Simulation summary

* BeAg2SnS4 [I-4, tetragonal], (100)-oriented surface, 14.1 Å thick film: LDA electron affinity 4.22 eV
* Cd8O2Se5S [P1, triclinic]: r²SCAN energy of formation -0.84 eV/atom
* TiRh4Zn2Ge [P4/mmm, tetragonal], neutral Zn vacancy (site 1 of 2), periodic cell with 32 atoms: r²SCAN mean outward shift of the defect site's first shell of neighbours -0.024 Å, largest shift of a host atom 0.064 Å
* ZrNi3Zn2 [P-3m1, trigonal], (10-10)-oriented surface, 7.2 Å thick film: r2SCAN+rVV10 density of states within about 0.2 eV of the Fermi level 0.564 states/eV per atom
* Ti2CSb [R-3m], neutral Ti vacancy, 28-atom cell, from the pure elements: r²SCAN defect formation energy 2.91 eV
* corundum-type indium sulphide, Ti substitutional on In, site fraction 1/16: r²SCAN (remark: doubtful: the run may have ended in a false, metastable or unconverged electronic or spin state) mean distance from the doped site to its 6 nearest neighbours 2.519 Å
* In4Al3P3As4 [Cm, monoclinic]: HISS theoretical widest gap near the Fermi level 1.727 eV, theoretical gap between filled and empty levels 1.727 eV
* diplatinum silicide [P31m, trigonal], Pb substitutional on Si (site 1 of 2), site fraction 1/9: PBEsol substitution energy 3.41 eV
* La3In4Ge [I4/mcm, tetragonal], Tl substitutional on In, site fraction 1/16: r2SCAN+SOC (remark: doubtful: the cells may differ in a second way, such as a distortion that only some of them made, so their differences needn't come from the stated change) density of states within about 0.4 eV of the Fermi level 0.603 states/eV per atom
* Zr2Ta2WC5 [Cm], Al substituting for Zr (site 2 of 2), 1 in 6: HSE06 density of states within about 0.4 eV of the Fermi level 0.215 states/eV per atom
* CaAg2ZnF8 [C2/m, monoclinic], (010)-oriented surface, 6.9 Å thick film: LDA (remark: doubtful: it includes the strain energy of another functional's geometry) surface energy 0.53 J/m2
* beta-BaCu2S2, La substitutional on Ba, site fraction 1/5: HSE06 theoretical gap between filled and empty levels 0.000 eV
* Fe10CoPd [C2/m, monoclinic]: PBEsol+DMFT largest lasting moment of a d shell in the paramagnet 2.353 μB, largest instantaneous moment of a d shell 2.647 μB
* CoPTe [P2_1/c, monoclinic], (010)-oriented surface, 11.5 Å thick film: PBEsol surface energy 1.22 J/m2
* EuRhSi3 [I4mm, tetragonal], (100)-oriented surface, 8.3 Å thick film: r²SCAN net moment 1.36 μB/atom
* SrIrGaO6 [P312, trigonal], Zn substitutional on Ga, site fraction 1/6: r2SCAN+SOC (remark: doubtful: it includes the strain energy of another functional's geometry) substitution energy 2.54 eV
* GaAl4P2As3 [I-4m2], (100) surface, 7.9 Å film: PBEsol ionization energy 5.42 eV
* ordered GaP0.75As0.25 [Pm, monoclinic], neutral P vacancy (site 4 of 6), periodic cell with 32 atoms: PBEsol theoretical gap between filled and empty levels 0.000 eV
* Sn6CuAg5 [R-3, rhombohedral]: HSEsol theoretical band gap 0.00 eV
* AsP [R-3m, rhombohedral], 2D sheet, 2-layer: HSE06+D3(BJ) theoretical band gap 1.85 eV; vs measured: bulk P0.5As0.5 (alloy, Cmce): band gap 0.26 eV (absorption edge from polarised infrared reflection)
* Sc2Ni2Zn [Immm, orthorhombic]: SevenNet-l3i5 (machine-learned potential) shear modulus (Hill average) 30.62 GPa, Young's modulus (Hill average) 84.53 GPa, Poisson's ratio (Hill average) 0.380, longitudinal speed of sound in a polycrystal 5.307 km/s, transverse speed of sound in a polycrystal 2.332 km/s, elastic Debye temperature 310.5 K
* Co3NiAg2Al6 [I4mm, tetragonal]: MACE-MPA-0 (machine-learned potential) volume 13.1 Å³/atom
* Cd2TaN3 [C2/m, monoclinic]: PBEsol volume 12.4 Å³/atom
* BaPd2Al5 [Immm, orthorhombic], (100)-oriented surface, 10.4 Å thick film: BEEF-vdW density of states within about 0.2 eV of the Fermi level 0.579 states/eV per atom